DFT (PBEsol) run on MgGeSb2 in Pna21 finished: volume = 31 Å³ per atom
SevenNet-0 (machine-learned potential) run on CdGa5P4 in R3m, rhombohedral finished: volume = 22 Å³ per atom
MACE-MPA-0 (machine-learned potential) run on Y3AlO6 in Cm, monoclinic finished: volume = 14 Å³ per atom
PBE+D3(BJ) run on AgAsBr4 in C2/m, monoclinic finished: volume = 28 Å³ per atom
SevenNet-0 (machine-learned potential) run on simple cubic elemental bismuth in Pm-3m, cubic finished: volume = 35 Å³ per atom [experiment: Bi (R-3m): volume = 35.07 Å³/atom (78 K, diffraction)]
DFT (PBE) run on NbSb2 (niobium diantimonide) in C2/m, monoclinic, under biaxial strain of -1.2% in the (010) plane finished: volume = 23 Å³ per atom [experiment: unstrained NbSb2 (C2/m): volume = 22.35 Å³/atom (diffraction)]
PET-OMat-S+D3(BJ) (machine-learned potential) run on GeSi2O6 in C222, orthorhombic, under biaxial strain of -0.5% in the (001) plane finished: volume = 15 Å³ per atom
DFT (PBE) run on half-Heusler TiNiSb finished: volume = 18 Å³ per atom [experiment: volume = 16.87 Å³/atom (diffraction)]
PBEsol+D3 run on CdHg2Se3 in Cm, monoclinic finished: volume = 28 Å³ per atom
SevenNet-0 (machine-learned potential) run on In3Cu5O4 in Cm, -1% biaxial strain in the (010) plane finished: volume = 16 Å³ per atom
r2SCAN+rVV10 run on ordered In0.5Ga0.5Se in P-3m1, trigonal, under biaxial strain of +2.4% in the (0001) plane finished: volume = 28 Å³ per atom
DFT (r2SCAN) run on Pb3Si5 in Pmm2, orthorhombic, uniaxial strain ∥ [100]: -0.5% finished: volume = 27 Å³ per atom
rigid-ion Morse (force field) run on rutile titanium(IV) oxide in P42/mnm, tetragonal, uniaxial strain ∥ [100]: +1% finished: volume = 11 Å³ per atom [experiment: unstrained TiO2 (P42/mnm): volume = 10.41 Å³/atom (diffraction)]
DFT (PBEsol) run on Pt10Zn3Sn3 in Amm2, orthorhombic finished: volume = 16 Å³ per atom
EAM (force field) run on NiPt in Pm-3m finished: volume = 12 Å³ per atom
DFT (PBEsol) run on AlBN2 in P3m1, -2% biaxial strain in the (0001) plane finished: volume = 8 Å³ per atom
vdW-DF-C09 run on Au3Cd in Pm-3m, cubic, at p = 6 GPa finished: volume = 17 Å³ per atom [experiment: Au3Cd (P4/mmm) at ambient pressure: volume = 17.46 Å³/atom (diffraction)]
DFT (PBEsol) run on CrVAsP in P3m1, at 1.5 GPa finished: volume = 13 Å³ per atom
CHGNet 0.3.0 (machine-learned potential) run on LiBi in P4/mmm, tetragonal, at p = 4 GPa (remark: doubtful: it relaxed to a cell whose proportions differ from the given one's by over 8%) finished: volume = 21 Å³ per atom
DFT (PBEsol) run on ordered Ba0.5Sr0.5As2O6 in P2/m, monoclinic finished: volume = 13 Å³ per atom
SevenNet-0 (machine-learned potential) run on TaWMoP3 in R3, rhombohedral finished: volume = 15 Å³ per atom
SevenNet-l3i5 (machine-learned potential) run on CrMoN2 in Pnnm, orthorhombic (remark: doubtful: the cells may differ in a second way, such as a distortion that only some of them made, so their differences needn't come from the stated change) finished: volume = 9 Å³ per atom
MACE-MPA-0 (machine-learned potential) run on SnC (tin monocarbide) in P63/mmc, hexagonal (remark: doubtful: it relaxed to a cell whose proportions differ from the given one's by over 8%) finished: volume = 15 Å³ per atom
DFT-LDA run on ScInGa2O6 in R3, rhombohedral finished: volume = 11 Å³ per atom